Calculated properties

When γ-GaSe (R3m) (+0.8% uniaxial strain along [11-20]) is calculated with HSE06+D3, the average volume per atom is 25.2 Å³ per atom. In experiments on unstrained GaSe (P63/mmc), the volume is 24.24 Å³/atom (diffraction).

When NiAu (P4/nmm) (at 2 GPa) is calculated with PBEsol+DMFT, the highest long-lived on-site d-electron moment in the paramagnetic (PM) phase is 0.405 μ_B, the max. instantaneous d moment is 1.030 μ_B and the quasiparticle mass enhancement 1/Z is 2.679.

When kesterite Cu2ZnSnSe4 (I-4, tetragonal) ((100) biaxial strain, ε∥ = +1%, ε⊥ = 0) is calculated with r2SCAN, the lowest zone-center optical phonon frequency (negative if imaginary) is 62.58 cm^-1.

When HfZrPtSe6 (P3m1, trigonal) (+1.12% [11-20]/[1-100] shear strain) is calculated with TPSS (remark: doubtful: the gap is so narrow that the bands may be crossed or inverted), the theoretical E_gap is 0.10 eV.

When InGaAt6 (C2, monoclinic) is calculated with optB88-vdW, the E_f is -0.52 eV per atom.

We ran PET-OMAD-S (machine-learned potential) on RbLiZnF6 (P312, trigonal) (under uniaxial strain of -1.5% in the [0001] direction) and found that its average volume per atom is 15.5 Å³ per atom.

When Ni3AuIn8 (Pm-3m) is calculated with OFR2, the theoretical E_gap is 0.00 eV.

When LaZn2 (P6/mmm, hexagonal) is calculated with LDA+SOC, the theoretical E_gap is 0.00 eV.